Simulation summary

Compound; Symmetry; Case; measured; Method; Remark; Result
GeBiSbSe4; No. 119; P = 8 GPa; -; DFT (PBEsol); -; "a 5.516 Å; cell parameter along the c axis 10.79 Å; density 7.277 g/cm3; mean NN distance 2.688 Å; shortest Sb nearest-neighbour distance 2.760 Å; maximum distance from Sb to its first-shell neighbors 2.840 Å"
calcium nitride bromide (Ca2NBr); No. 166; (0001) biaxial strain, ε_∥ = +2.25%, ε_⊥ = 0; -; rev-vdW-DF2; -; "energy relative to the unstrained structure 9.708 meV atom⁻¹; half-trace of the in-plane stress tensor (compression negative) 3.331 GPa"
hcp Y; P63/mmc; -; -; DFT (PBEsol); -; "density of states within about 0.2 eV of the Fermi energy 1.943 states/eV per atom; average Fermi velocity 2.783 10⁵ m/s"
W2S3Se; No. 156; -; -; HSE06@PBE; -; computed min. direct gap 2.021 eV
Ti3GeO8; No. 123; -; -; MACE-MPA-0 (machine-learned potential); -; formation energy from the elements -2.51 eV/atom
Cs4Au6S5; P31m; +4.5% biaxial strain in the (0001) plane; -; PBEsol+D3(BJ); doubtful: it relaxed to a cell whose proportions differ from the given one's by over 8%; "hole eff. mass (directional harmonic avg.) 1.256 mₑ; energy relative to the unstrained structure 12.99 meV atom⁻¹; half-trace of the in-plane stress tensor (compression negative) 1.633 GPa"
AlGa2In3P6; No. 156; -; -; PET-OMat-S (machine-learned potential); -; lowest ω_opt(Γ) (< 0 if imaginary) 38.07 cm^-1
tantalum pentoxide (Ta2O5); No. 139; -; Ta2O5 (Amm2): band gap 4.0 eV (powder, diffuse reflectance); r2SCAN meta-GGA; -; computed min. direct gap 2.126 eV
SnGe2Te3; No. 8; (100) biaxial strain, ε_∥ = -3%, ε_⊥ = 0; -; DFT (PBE); doubtful; energy relative to the unstrained structure 18.64 meV atom⁻¹
cubic perovskite lanthanum cobaltite; -; P = 10 GPa; -; DFT (PBEsol); -; "density of states within about 0.2 eV of the Fermi energy 0.795 states/eV per atom; spin polarisation near the Fermi level -79.45 %"
HfZrSr2O6; No. 87; -; -; vdW-DF-C09; doubtful: it includes the strain energy of another functional's geometry; formation energy from the elements -3.70 eV/atom
Ge3Si3P8; No. 174; -; -; DFT (PBEsol); -; formation energy from the elements 0.17 eV/atom
MoWS2Se2; No. 156; -; -; optB88-vdW; -; formation energy from the elements -0.84 eV/atom
Cr4AlCuS8; No. 216; -; -; r2SCAN meta-GGA; -; computed band gap 0.80 eV
SnSi2CGe2; No. 156; -3% [0001] uniaxial strain; -; PET-OMat-S (machine-learned potential); -; V/N 19.7 Å³/atom
ScVGe4; F222; +0.5% biaxial strain in the (010) plane; -; DFT (PBE); -; "a 5.123 Å; b lattice parameter 8.714 Å; cell parameter along the c axis 8.973 Å; density 6.408 g/cm3; mean NN distance 2.682 Å; shortest V nearest-neighbour distance 2.688 Å"
scandium monocarbide (ScC); No. 225; in the NbC lattice; -; PW91; -; "density of states within about 0.2 eV of the Fermi energy 0.609 states/eV per atom; average Fermi velocity 6.290 10⁵ m/s"
MoWO6; -; nanosheet, both in-plane lattice constants changed by -1.2%; -; PET-OMAD-S (machine-learned potential); -; "energy relative to the unstrained structure 4.704 meV atom⁻¹; mean in-plane 2D stress (positive = tensile) -3.605 N/m"
distrontium cuprate (Sr2CuO3); No. 71; under biaxial strain of +1% in the (001) plane; unstrained Sr2CuO3 (Immm): volume 14.54 Å³/atom (diffraction); DFT (PBEsol); -; V/N 14.5 Å³/atom
tungsten ditelluride (WTe2); -; nanosheet, uniaxial Δa/a_0 = +3%, with a the shortest lattice vector; -; DFT (PBEsol); -; conduction-band effective mass 0.29 mₑ
Zr3N; No. 167; -; -; DFT (PBEsol); -; lowest ω_opt(Γ) (< 0 if imaginary) 108.1 cm^-1
C3Si5; Cmm2; -; -; r2SCAN meta-GGA; -; density of states within about 0.2 eV of the Fermi energy 0.333 states/eV per atom
In4Ni4Eu3; No. 217; -; -; DFT (PBE); -; magnetization M 1.91 μB per atom
hexagonal Ge2Sb2Te5; P-3m1; -1% uniaxial strain along [11-20]; -; rev-vdW-DF2; -; V/N 30.0 Å³/atom
cubic cesium lead chloride; -; -; C44 5.04 GPa (by ultrasound), Poisson's ratio 0.373 (cubic perovskite, single crystal, 323 K, isotropic Hill average from single-crystal elastic constants, ultrasonic pulse), longitudinal speed of sound 2.594 km/s (cubic perovskite, 323 K, isotropic Hill average from single-crystal constants, pulse ultrasonic elastic constants), transverse speed of sound 1.166 km/s (cubic perovskite, single crystal, 323 K, isotropic Hill average from single-crystal elastic constants, ultrasonic pulse), Debye temperature 119 K (cubic perovskite, single crystal, 323 K, from elastic constants, isotropic Hill average from single-crystal elastic constants, ultrasonic pulse); DFT-LDA; -; "C44 4.33 GPa; Hill-averaged Poisson ratio 0.338; polycrystalline longitudinal elastic wave velocity v_l 3.156 km/s; speed of sound (shear waves, polycrystal) 1.563 km/s; elastic-constant Debye temperature T_D 162.2 K"
PtSe; P42/mmc; -; -; DFT (PBEsol); -; lowest ω_opt(Γ) (< 0 if imaginary) 90.49 cm^-1
bcc titanium; -; -; -; DFT (PBE); -; "density of states within about 0.2 eV of the Fermi energy 2.315 states/eV per atom; average Fermi velocity 2.930 10⁵ m/s; ΔE vs. HCP 111.9 meV atom⁻¹"
SnSi2C3; Cm; -; -; r2SCAN meta-GGA; doubtful: it includes the strain energy of another functional's geometry; formation energy from the elements 0.14 eV/atom
rutile TiO2; P42/mnm; +2% uniaxial strain along [001]; unstrained TiO2 (rutile, P42/mnm): smallest direct gap 3.2 eV; GW (G₀W₀@PBE); -; computed min. direct gap 3.140 eV
Ni6PtMn; No. 225; +1.5% [001] uniaxial strain; -; DFT (PBEsol); -; V/N 11.4 Å³/atom
Pt2Ti2GeSi; No. 31; +1% strain along [010], no Poisson relaxation; -; DFT (PBEsol); doubtful: the average over energy may be far from the value at the Fermi level itself, and can even change the other way; density of states within about 0.4 eV of the Fermi energy 0.447 states/eV per atom
chalcopyrite lithium gallium telluride; -; -; -; PET-OMat-S (machine-learned potential); -; bulk modulus B_0 27 GPa